HfGeO4 (I41/a) / PBEsol / computed energy gap 3.99 eV
Y2Si2O7 (P21/m), -2% uniaxial strain along [100] / HSE06@PBE / computed energy gap 7.10 eV
LiTaO$_{3}$ (lithium tantalate) (No. 167) / revTPSS / computed energy gap 3.25 eV; vs experiment: LiTaO3 (R3c): band gap = 4.6 eV
layered perovskite Sr2MoO4 (I4/mmm) / vdW-DF / computed energy gap 0.00 eV; vs experiment: band gap = 0 eV (a metal, no gap)
Cu$_{3}$In$_{2}$Sn$_{2}$ (No. 12) / PBE / computed energy gap 0.00 eV
half-Heusler PtSnZr / PBEsol / computed energy gap 1.00 eV
GaN$_{2}$Sn (No. 166), under 7.5 GPa pressure / r2SCAN / computed energy gap 0.00 eV
tetragonal YOCl (P4/nmm), +4.5% biaxial strain in the (110) plane / HSE06@PBE / computed energy gap 6.32 eV